We ran DFT-PBEsol on the (110) CdMg2O3 surface (space group I4/mmm) (6.7 Å thick) and found that its avg. NN distance rNN is 2.121 Å, its vertical distance between the film's topmost and bottommost nuclei is 4.776 Å and its shortest interatomic contact is 2.063 Å.
We ran DFT-PBE on Br_Se in SnGe2SeTe2 (space group P3m1) (substituted fraction x = 1/4) and found that its lattice parameter a is 4.261 Å, its length of lattice vector c is 11.05 Å, its average distance from the dopant site to its 6 nearest neighbors is 3.150 Å and its change in cell volume per atom is 1.819 %.
We ran DFT (LDA) on Ga_C in PdCs2C2 (space group P-3m1) (substituted fraction x = 1/12) (remark: doubtful) and found that its computed energy separation between the highest filled and lowest empty states is 0.080 eV.
When V_O⁰ in alpha-lithium aluminum oxide (space group R-3m) (calculated in a cell of 28 atoms) is calculated with HSE06@PBE, the computed maximum gap around the Fermi energy is 5.276 eV and the computed energy separation between the highest filled and lowest empty states is 5.276 eV.
When the (110) surface of Cd2V2O7 (space group C2/m) (5.5 Å film) is calculated with DFT (r2SCAN), the electron affinity is 4.57 eV.
We ran PBE0@PBE on the (0001) beta-silicon nitride surface (4.4 Å thick) and found that its electron affinity is 3.72 eV. Measurements on Si3N4 (amorphous) find an electron affinity of 2.1 eV.
We ran DFT-PBE on the (110) rock-salt lead(II) telluride surface (space group Fm-3m) (9.1 Å thick) and found that its electron affinity is 3.59 eV. In the lab, PbTe (Fm-3m) shows an electron affinity of 4.6 eV (photoemission).
When the (010) M-yttrium niobate surface (16.4 Å thick) is calculated with DFT-PBEsol, the avg. NN distance rNN is 1.935 Å, the vertical distance between the film's topmost and bottommost nuclei is 15.55 Å and the shortest interatomic contact is 1.837 Å.
When the (001) Bi2In2Ni3 surface (space group C2/m) (5.1 Å thick) is calculated with DFT-PBEsol, the computed band gap Eg is 0.00 eV.
We ran hybrid DFT (HSE06) on a (110)-oriented film of KCl (potassium chloride) (thickness ~8 Å, Na replacing the outermost K atoms) and found that its computed minimum direct band gap is 4.597 eV.
When a freestanding sheet of TiOBr (titanium oxybromide) (space group Pmmn) (2L) is calculated with rev-vdW-DF2 (remark: doubtful), the energy of cleavage is 0.22 J/m2.
We ran optB88-vdW on V_Te⁰ (site 1 of 8) in ordered W0.75Mo0.25Te2 (space group Pm) (pure-element reservoirs, 24-atom supercell) (remark: doubtful: it includes the strain energy of another functional's geometry) and found that its formation enthalpy is 1.89 eV.